When cubic Mg4Hf4Cu3AgAu4 (P-43m, No. 215) is calculated with r²SCAN, the ρ_calc is 11.37 g/cm³, the mean nearest-neighbour (NN) spacing is 2.799 angstrom, the lattice parameter a is 6.520 angstrom and the average nearest-neighbor distance at the 8-coordinate Au site is 2.823 angstrom.
We ran DD-RSH-CAM on hexagonal CsRbLa2O4 (P-6m2, No. 187) (uniaxial ε_[1-100] = -3%, ε⊥ = 0) and found that its calculated min. direct gap is 5.602 eV and its median ħω of optical transitions is 11.72 eV.
When cubic Zn4GeSb3 (Pm-3m, No. 221) (cell parameters taken from Au4GeSb3) is calculated with GGA-PBEsol, the B0 is 53 GPa.
When hexagonal SrLiAs (P63/mmc, No. 194) is calculated with MACE-MPA-0 (machine-learned potential), the G_Hill is 29.75 GPa, the Young's modulus (Voigt–Reuss–Hill average) is 71.94 GPa, the elastic stiffness constant C11 is 89.87 GPa, the elastic stiffness constant C12 is 22.05 GPa, the elastic stiffness constant C13 is 23.33 GPa and the elastic stiffness constant C33 is 59.84 GPa.
We ran DFT-LDA on triclinic ZrICl (P-1, No. 2) and found that its average electron effective mass is 0.80 m_0.
When hexagonal Gd3MgCd12 (P-6m2, No. 187) is calculated with HSE, the calculated band-gap energy is 0.00 eV.
Experimentally, C10H8N2S (P-1) at ambient pressure has a volume of 10.49 Å³/atom (120 K, diffraction). We ran rVV10 on triclinic C10H8N2S (P-1, No. 2) (external pressure of 4.5 GPa) and found that its average volume per atom is 8.5 Å3/atom.
We ran PBEsol0 on orthorhombic ScAgHfSe4 (Imma, No. 74) and found that its calculated band-gap energy is 1.72 eV.
We ran r²SCAN on tetragonal SrCa4Ag5 (P4/mmm, No. 123) and found that its average volume per atom is 26.0 Å3/atom.
We ran r²SCAN on rhombohedral CuCN2 (R-3m, No. 166) (uniaxial [0001] strain of -3%) and found that its electronic density of states near the Fermi level (within about 0.2 eV) is 0.464 states/eV per atom, its ⟨vF⟩ is 4.071 10⁵ m/s, its strain energy is 8.645 meV per atom and its stress along the uniaxial loading direction (positive for tension) is -8.909 GPa.
When tetragonal CaPtGa6 (P4/mmm, No. 123) is calculated with DFT-LDA, the calculated band-gap energy is 0.00 eV.
When orthorhombic CoNi5Si6 (Pmm2, No. 25) is calculated with GGA-PBEsol, the enthalpy of formation is -0.56 eV/atom.